Computed values

1. Sn2CuAu (No. 164): PET-OMat-S (machine-learned potential) G_Hill 28.75 GPa, VRH Young's modulus 76.41 GPa, C11 102.3 GPa, C12 56.25 GPa, C13 54.71 GPa, C33 139.5 GPa
2. Ga4Sb3P (No. 215): PET-OMat-S (machine-learned potential) G_Hill 30.71 GPa, VRH Young's modulus 76.43 GPa, mixing energy relative to GaSb and GaP in the F-43m structure 44.56 meV per atom, Poisson's ratio (Voigt–Reuss–Hill average) 0.244, Vickers hardness H_V from an empirical formula 4.637 GPa, speed of sound (longitudinal, polycrystalline) 4.226 km/s
3. Al4PN3 (P-43m): DFT-PBEsol G_Hill 81.89 GPa, VRH Young's modulus 209.0 GPa, maximum phonon frequency at Γ (simulation cell) 564.0 1/cm, mixing energy relative to AlN and AlP in the F-43m structure 270.5 meV per atom, Poisson's ratio (Voigt–Reuss–Hill average) 0.276, Vickers hardness H_V from an empirical formula 12.37 GPa
4. Al3InAs2Sb2 (No. 6): PET-OMAD-S (machine-learned potential) G_Hill 27.11 GPa, VRH Young's modulus 69.93 GPa, maximum phonon frequency at Γ (simulation cell) 344.8 1/cm
5. cuprite (red copper oxide): DFT (LDA) G_Hill 4.79 GPa, VRH Young's modulus 14.21 GPa, C11 159.3 GPa, C12 141.8 GPa, C44 3.13 GPa, Poisson's ratio (Voigt–Reuss–Hill average) 0.484 [measured: shear modulus = 10.3 GPa (Cu2O type, 293 K, Hill average from single-crystal elastic constants, ultrasonic pulse), Young's modulus = 30.1 GPa, C11 = 121 GPa (cuprite, simple cubic, quoted earlier experiment), C12 = 108.6 GPa (cuprite, 293 K), C44 = 13.6 GPa (cuprite, 293 K), Poisson's ratio = 0.455 (Cu2O type, Hill average from single-crystal elastic constants, ultrasonic pulse)]
6. Ba6SiGeI4 (No. 43): SevenNet-0 (machine-learned potential) G_Hill 7.81 GPa, VRH Young's modulus 21.25 GPa
7. BiAuTe4 (No. 10): PET-MAD-S 1.6 (machine-learned potential) G_Hill 13.91 GPa, VRH Young's modulus 35.59 GPa
8. Sn3GeSi2 (No. 44): PET-OMAD-S (machine-learned potential) G_Hill 25.26 GPa, VRH Young's modulus 65.65 GPa
9. AlIn5AsNSb4 (No. 6): PET-OMAD-S (machine-learned potential) G_Hill 20.40 GPa, VRH Young's modulus 53.79 GPa, maximum phonon frequency at Γ (simulation cell) 473.6 1/cm, mixing energy relative to In5AlAs2Sb4 and In5AlN2Sb4 in the Pm structure 19.22 meV per atom, Poisson's ratio (Voigt–Reuss–Hill average) 0.318, speed of sound (longitudinal, polycrystalline) 3.670 km/s
10. cubic indium monophosphide (No. 216): MACE-MPA-0 (machine-learned potential) G_Hill 28.54 GPa, VRH Young's modulus 75.22 GPa, C11 92.91 GPa, C12 56.73 GPa, C44 38.74 GPa, Poisson's ratio (Voigt–Reuss–Hill average) 0.318 [measured: shear modulus = 36.5 GPa (zincblende, isotropic polycrystal average), Young's modulus = 89 GPa, C11 = 101.1 GPa (zincblende, 300 K), C12 = 56.1 GPa (zincblende, 300 K), C44 = 45.6 GPa (298 K), Poisson's ratio = 0.36]
11. Ag3Mg (No. 44): EAM (force field) (remark: doubtful: it relaxed to a cell whose proportions differ from the given one's by over 8%) G_Hill 22.80 GPa, VRH Young's modulus 62.88 GPa, maximum phonon frequency at Γ (simulation cell) 285.9 1/cm, mixing energy relative to Mg and Ag in the P63/mmc structure 90.63 meV per atom, Poisson's ratio (Voigt–Reuss–Hill average) 0.379, speed of sound (longitudinal, polycrystalline) 3.843 km/s
12. ZnHgSSe (No. 160): MACE-MPA-0 (machine-learned potential) G_Hill 19.18 GPa, VRH Young's modulus 51.30 GPa, C11 80.94 GPa, C12 37.30 GPa, C13 33.40 GPa, C33 104.4 GPa
13. Ga4SbAs3 (No. 215): GFN1-xTB (tight binding) G_Hill 25.19 GPa, VRH Young's modulus 65.87 GPa, C11 81.37 GPa, C12 44.79 GPa, C44 31.22 GPa, Poisson's ratio (Voigt–Reuss–Hill average) 0.307
14. BaSrHfTiO6 (Pmm2): DFT-PBE G_Hill 82.15 GPa, VRH Young's modulus 204.8 GPa, maximum phonon frequency at Γ (simulation cell) 758.7 1/cm, Poisson's ratio (Voigt–Reuss–Hill average) 0.246, speed of sound (longitudinal, polycrystalline) 6.077 km/s, transverse elastic wave velocity in the polycrystal 3.526 km/s
15. L12 Pt3Ag (No. 221): SevenNet-l3i5 (machine-learned potential) G_Hill 50.08 GPa, VRH Young's modulus 138.5 GPa, mixing energy relative to Ag and Pt in the Fm-3m structure 31.46 meV per atom, Poisson's ratio (Voigt–Reuss–Hill average) 0.382, speed of sound (longitudinal, polycrystalline) 3.836 km/s, transverse elastic wave velocity in the polycrystal 1.674 km/s
16. TiNbN2 (Pmm2): PET-OMat-S (machine-learned potential) G_Hill 189.8 GPa, VRH Young's modulus 462.9 GPa, Poisson's ratio (Voigt–Reuss–Hill average) 0.220